Simulation summary

## Nb [Im-3m], +0.75% uniaxial strain along [001]
DFT-HSE06 results
calculated band-gap energy: 0.00 eV
experimental value: unstrained Nb (Im-3m): band gap = 0 eV (a metal, no gap)

## Ba2MgIn3 [Cm]
PBEsol+D3(BJ) results
calculated band-gap energy: 0.00 eV

## GaClBrI [#11]
DD-RSH-CAM+SOC results
calculated band-gap energy: 5.74 eV

## YHfAg [P21/m]
DFT-PBEsol results
calculated band-gap energy: 0.00 eV

## titanium molybdenum silicide Ti3MoSi2 [#164], in the Ti3MoAl2 lattice
rev-vdW-DF2 results
calculated band-gap energy: 0.00 eV

## Cs3RbMg4Bi4 intermetallic [#107]
DFT (LDA) results
calculated band-gap energy: 0.34 eV

## hafnium titanium niobium nitride HfTi2NbN4 [#156]
HISS results
calculated band-gap energy: 0.00 eV

## YInAl2N4 [I-4], +4.5% biaxial strain in the (001) plane
DFT-HSE06 results
calculated band-gap energy: 2.75 eV

## K2YO6I [#225], biaxially strained by +1% in the (001) plane
DD-PBE0 results
calculated band-gap energy: 5.49 eV

## SrAuSn2Si [I4mm]
rev-vdW-DF2 results
calculated band-gap energy: 0.00 eV

## potassium zinc lead oxide K2ZnPbO4 [#10], in the K2CdPbO4 lattice
DFT-r2SCAN results
calculated band-gap energy: 1.17 eV

## RbScSbH [#156]
DFT-HSE06 results
calculated band-gap energy: 2.47 eV

## silver indium gallium fluoride Ag2InGaF6 [#12]
MGGAC results
calculated band-gap energy: 0.49 eV

## CoSbS (cobalt antimony sulfide) [#31], in the CoAsS lattice
TM results
calculated band-gap energy: 0.00 eV
experimental value: CoSbS (Pbca): optical gap = 0.62 eV (roughly, below 200 K, by extrapolating the optical absorption edge, on a single crystal)

## rubidium yttrium indium sulfide RbY2InS4 [#187]
DFT-HSE06 results
calculated band-gap energy: 2.37 eV

## K5RbAu4BrCl [#44]
DFT-r2SCAN results
calculated band-gap energy: 0.67 eV

## MgLu3O [Pm-3m], +3% biaxial strain in the (111) plane
DFT-HSE06 results
calculated band-gap energy: 0.00 eV

## wolframite nickel tungstate, biaxially strained by -0.75% in the (010) plane
B1WC results
remark: not the ground state
calculated band-gap energy: 2.97 eV
experimental value: NiWO4 (P2/c): optical gap = 3.0 eV (from a Tauc plot that assumes an indirect gap, at room temperature, by optical absorption, on a platelet of compacted powder)

## monoclinic Ba2BiTaO6
HSEsol results
calculated band-gap energy: 3.46 eV
experimental value: Ba2BiTaO6 (R-3): band gap = 3.2 eV (film, 40 nm, optical absorption)

## Hf3CN2 [#71], in the Hf3BN2 lattice
r2SCAN+SOC results
calculated band-gap energy: 0.00 eV

## titanium tantalum niobium carbide TiTaNb2C2 [#156]
DFT-HSE06 results
calculated band-gap energy: 0.00 eV

## Nb4V2Mo3 intermetallic [#164]
optB86b-vdW results
calculated band-gap energy: 0.00 eV

## magnesium gallium hafnium oxide MgGa2HfO6 [#146], uniaxial strain ε = -2.4% along [11-20]
r2SCANh+SOC results
calculated band-gap energy: 5.28 eV

## Gd3RhZn2 intermetallic [#123]
DFT-HSE06 results
calculated band-gap energy: 0.00 eV

## α-SnS [Pnma], +3% biaxial strain in the (001) plane, other dimensions held
DFT-HSE06 results
calculated band-gap energy: 1.79 eV
experimental value: unstrained SnS (orthorhombic, Pnma): band gap = 1.08 eV (single crystal, 300 K, indirect, optical absorption)

## barium calcium bismuth oxide Ba4CaBi2O2 [#123]
DFT-HSE06 results
calculated band-gap energy: 0.59 eV

## Co4N [Pm-3m]
DFT-HSE06 results
calculated band-gap energy: 0.00 eV

## Zr2Sn intermetallic [#139]
DFT-PBEsol results
calculated band-gap energy: 0.00 eV

## Al4CN2O [#121]
DD-r2SCANH results
calculated band-gap energy: 3.73 eV

## ZrNbCr4 intermetallic [#216]
DFT (LDA) results
calculated band-gap energy: 0.00 eV

## MgSO4 (magnesium sulfate) [#82], ε = +1% along [001], all other strain components zero
DFT-HSE06 results
calculated band-gap energy: 7.38 eV

## Ag2ZnPbTe4 [I-42m], at 1 GPa
DFT-HSE06 results
calculated band-gap energy: 0.00 eV